Calculated properties

With HISS+SOC, we obtain for ZnScAl2 (space group #216) (on the lattice of Mg2ScZn) a calculated VBM–CBM gap of 0.00 eV.
Calculations on CsHS3 (space group #4) with HSE06 yield a calculated VBM–CBM gap of 2.88 eV.
Calculations on CdMgSe2 (space group #122) with r2SCAN+D3(BJ)-ATM yield a calculated VBM–CBM gap of 2.17 eV.
As measured, Ge0.75Sn0.25S (Pnma) has a band gap of 1.4 eV (nanostructure, diffuse reflectance). With LDA, we obtain for SnGe3S4 (space group #6) (-2.4% biaxial strain in the (001) plane) a calculated VBM–CBM gap of 0.48 eV.
With DD-RSH-CAM, we obtain for Ag2Ga2S3Te (space group C2) (-1.5% biaxial strain in the (001) plane) a calculated VBM–CBM gap of 2.34 eV.
Calculations on W2ZrS5Se (space group #8) (+1.5% biaxial strain in the (001) plane) with HSE06 yield a calculated VBM–CBM gap of 0.00 eV.
With r2SCAN0, we obtain for alpha-V2Zn2O7 (+3% biaxial strain in the (001) plane, other dimensions held) a calculated VBM–CBM gap of 5.19 eV.
Calculations on Na3SbS2Se2 (space group #42) with HSE12s yield a calculated VBM–CBM gap of 2.48 eV.
With HSEsol, we obtain for Pt3P2 (space group #115) a calculated VBM–CBM gap of 0.00 eV.
Experimentally, unstrained InCuS2 (I-42d) has a band gap of 1.53 eV (bulk). With HSE06, we obtain for chalcopyrite InCuS2 (-3% biaxial strain in the (100) plane) a calculated VBM–CBM gap of 1.30 eV.
With optB86b-vdW, we obtain for AlCuAgTe3 (space group #1) a calculated VBM–CBM gap of 0.00 eV.
Calculations on Mo4VNb3 (space group #123) with PBEsol yield a calculated VBM–CBM gap of 0.00 eV.
Experiment gives unstrained SnO2 (rutile, P42/mnm) a band gap of 3.7 eV. Calculations on rutile SnO2 (space group #136) (-0.75% biaxial strain in the (100) plane) with HSE06 yield a calculated VBM–CBM gap of 3.02 eV.
With DD-PBE0+SOC, we obtain for HgP2 (space group #33) (+1.5% uniaxial strain along [001], other dimensions held) a calculated VBM–CBM gap of 1.58 eV.
Calculations on Cs4Mg2Pb2As3P (space group Fmm2) with HSE12s yield a calculated VBM–CBM gap of 0.00 eV.
Calculations on In4BAs4Sb (space group R3m) (at 3 GPa) with optPBE-vdW yield a calculated VBM–CBM gap of 0.00 eV.
Calculations on TiHf2SiO8 (space group #119) (at 9 GPa) with DD-r2SCANH yield a calculated VBM–CBM gap of 6.70 eV.
Calculations on Al5P2As3 (space group Cm) (at 6 GPa) with r²SCAN yield a calculated VBM–CBM gap of 1.66 eV.
With GW (G0W0@HSE06), we obtain for SnGeO4 (space group #65) (-1.5% biaxial strain in the (001) plane) a calculated VBM–CBM gap of 3.89 eV.
With r²SCAN, we obtain for FeB-type HfSi (space group #62) (+1% biaxial strain in the (100) plane) a calculated VBM–CBM gap of 0.00 eV.
With HSE06, we obtain for CsKSbF6 (space group P3m1) a calculated VBM–CBM gap of 0.00 eV.
Calculations on Cd2MgSeSTe (space group #8) (+1% biaxial strain in the (001) plane) with HSE06 yield a calculated VBM–CBM gap of 1.94 eV.
Calculations on MgSr5Se4S2 (space group #12) with r²SCAN yield a calculated VBM–CBM gap of 2.82 eV.
With HSE06, we obtain for AlRbPH (space group #186) (-1.5% biaxial strain in the (0001) plane) a calculated VBM–CBM gap of 2.88 eV.
Experimentally, unstrained ZnCu2GeS4 (I-4) has a band gap of 2.11 eV (10 K, optical transmission). With r²SCAN, we obtain for kesterite ZnCu2GeS4 (+2% biaxial strain in the (100) plane) a calculated VBM–CBM gap of 0.95 eV.
Calculations on VTiGe (space group P-62m) with HISS yield a calculated VBM–CBM gap of 0.00 eV.
With B3LYP, we obtain for GaCdAgTe3 (space group #1) a calculated VBM–CBM gap of 0.85 eV.
Calculations on ZnRu2V (space group #225) (at 10 GPa) with SCAN yield a calculated VBM–CBM gap of 0.00 eV.
With WC, we obtain for B2 AlIr (space group #221) a calculated VBM–CBM gap of 0.00 eV.
Calculations on AlGaAs2 (space group #11) with TASK yield a calculated VBM–CBM gap of 0.89 eV.
Calculations on ZnMg5O6 (space group #123) (at 6 GPa) with HSE06 yield a calculated VBM–CBM gap of 4.92 eV.
Calculations on NiIrSi4 (space group #123) with HSE06 yield a calculated VBM–CBM gap of 0.00 eV.